Simulation summary

TaTiC₂ (space group P4/mmm, #123) | r2SCAN-L | volume 11 Å³ per atom
nickel trialuminide (space group Cmcm, #63) | BLYP | volume 15 Å³ per atom
InAu₂Bi (space group Pm, #6), 8 GPa | PET-OMat-S (machine-learned potential) (remark: doubtful: it relaxed to a cell whose proportions differ from the given one's by over 8%) | volume 22 Å³ per atom
Pb₃CdSe₄ (space group R-3m, #166) | PET-MAD-S 1.6 (machine-learned potential) | volume 28 Å³ per atom
Ti₂TaBi (space group P4/mmm, #123) | LDA | volume 18 Å³ per atom
Ag₂CrInO₄ (space group C2/m, #12) | r²SCAN (remark: not the ground state) | volume 13 Å³ per atom
Mg₃CuO₄ (space group Pm-3m, #221) | r2SCAN+rVV10 | volume 9 Å³ per atom
Sr4Au4As3P (space group Imm2), -1.5% biaxial strain in the (001) plane | PBEsol | volume 24 Å³ per atom
HPbSeCl (space group C2/m, #12), ε_biax = +1.5% in the (001) plane | rVV10 | volume 25 Å³ per atom
Y2Ir6B (space group Fm-3m) | SevenNet-l3i5 (machine-learned potential) | volume 16 Å³ per atom
MgHg₃STe₃ (space group Amm2, #38) | HSE06 | volume 32 Å³ per atom
MgCdSSe (space group P3m1, #156), 2 GPa | PET-OMat-S (machine-learned potential) | volume 25 Å³ per atom
Sr₃PbSe₄ (space group P4/mmm, #123) | SevenNet-0 (machine-learned potential) | volume 31 Å³ per atom
Ti₄AgAl₃ (space group Pmmm, #47) | SOGGA | volume 16 Å³ per atom
CaLuS₂ (space group P4/mmm, #123) | PBEsol | volume 20 Å³ per atom
BaMg₂ZnGa (space group I4mm, #107) | PBEsol | volume 25 Å³ per atom
Ta4Mo3Pt (space group Pmmm) | HSE06 | volume 17 Å³ per atom
TaRuN (space group P4/nmm, #129) | PET-OMAD-S (machine-learned potential) | volume 12 Å³ per atom
Al₆P₅As (space group C222, #21) | PET-OMAD-S (machine-learned potential) | volume 21 Å³ per atom
MgCu₂SiOTe₃ (space group Cm, #8) | MACE-MPA-0 (machine-learned potential) | volume 23 Å³ per atom
Ti₃Cu₂ (space group I4/mmm, #139), 4 GPa | HSE06 | volume 14 Å³ per atom
Sn₄S₅Te₃ (space group P3m1, #156) | r2SCAN+D3(BJ) | volume 26 Å³ per atom
CsK₃H₄S₄ (space group R3m, #160) | r²SCAN | volume 26 Å³ per atom
monoclinic arsenic telluride, ε_biax = -1% in the (001) plane | HSE06+D3 | volume 28 Å³ per atom; vs experimental value: unstrained As2Te3 (C2/m): volume 28.45 Å³/atom (diffraction)